First-principles data

DFT (PBE) gives a sheet of CrFeBr6 (-1.6% biaxial strain in its plane) (remark: not the ground state) a calculated energy gap of 0.41 eV.

HSE06 hybrid DFT gives β-Si₃N₄ (+1% strain applied along the [0001] axis) a calculated energy gap of 5.55 eV. Experiment gives unstrained Si3N4 (amorphous) a band gap of 5.0 eV (stoichiometric).

GW (G0W0@PBE) predicts that zinc-blende AlAs has a calculated energy gap of 2.10 eV. In the lab, it shows a band gap of 2.15 eV (zinc blende, 300 K, indirect).

DFT (PBEsol) predicts that C2 F1 Mg2 Mo1 (space group P6̄m2) has a calculated energy gap of 0.00 eV.

r2SCAN+rVV10 gives Ag2 Cd1 Sn1 (space group P3m1) (+3% biaxial strain parallel to (101̄0)) a calculated energy gap of 0.00 eV.

PW91 predicts that PbSi4Ge5 (space group I-4m2) has a calculated energy gap of 0.00 eV.

WC gives LaAlGe (space group I41md) a calculated energy gap of 0.00 eV. As measured, LaAlGe (I41md) has a band gap of 0 eV (a metal, no gap).

HSE06@PBE predicts that Pb1 S1 Se1 Sn1 (space group R3m) (remark: doubtful: the gap is so narrow that the bands may be crossed or inverted) has a calculated energy gap of 0.12 eV.

HSE06 hybrid DFT gives marcasite-type FeSe2 (space group Pnnm) a calculated energy gap of 1.50 eV. In experiments on it, the band gap is 0.9 eV.

WC predicts that cubic HfO₂ (space group Fm3̄m) has a calculated energy gap of 3.63 eV. Measurements on HfO2 (phase not stated) find a band gap of 5.8 eV (approximate).

DFT-LDA gives InGa3Se3S (space group P3m1) (+2% biaxial strain in the (0001) plane) a calculated energy gap of 0.24 eV.

HSE06 hybrid DFT gives a 2D slab of ordered Hf₀.₅Ti₀.₅S₃ a calculated energy gap of 1.50 eV.

r2SCAN meta-GGA gives Ag2 Hf1 Mo1 O6 (space group R3̄) a calculated energy gap of 1.18 eV.

LAK predicts that ordered SrZr₀.₅Ti₀.₅O₃ (space group P4/mmm) has a calculated energy gap of 2.40 eV.

DFT (PBEsol) predicts that TiGe2O6 (space group C2) (+1.5% biaxial strain in the (001) plane) has a calculated energy gap of 4.14 eV.

PBE+D3(BJ) predicts that Cd3 Mg1 S6 Zn2 (space group P3m1) (uniaxial [11̄00] strain of +1.5%, laterally clamped) has a calculated energy gap of 1.48 eV.

DFT (PBE) gives Ge3Si (space group P3m1) (+2.4% uniaxial strain along [1-100], other dimensions held) a calculated energy gap of 0.00 eV.

GW (G0W0@PBE) predicts that YSc2InN4 (space group P4mm) (-1.5% biaxial strain in the (001) plane) has a calculated energy gap of 1.24 eV.

HSE06@PBE gives ordered AlP₀.₂As₀.₈ (space group I4̄) a calculated energy gap of 2.10 eV.

DFT-LDA predicts that SrNbSbS6 (space group P312) (+3% uniaxial strain along [0001]) has a calculated energy gap of 0.00 eV.

DFT (PBEsol) predicts that Ba2HfZrO6 (space group P4/mmm) has a calculated energy gap of 3.28 eV.

PBE0@PBE predicts that Ge4SSe2Te (space group Pm) (+1.5% uniaxial strain along [100], other dimensions held) has a calculated energy gap of 1.84 eV.

DFT (PBE) gives ordered Hf₀.₆Zr₀.₄N (space group C2/m) a calculated energy gap of 0.00 eV.

HSE06@PBE gives a sheet of Sb2OTe2 (-1.5% biaxial strain in its plane) a calculated energy gap of 1.37 eV.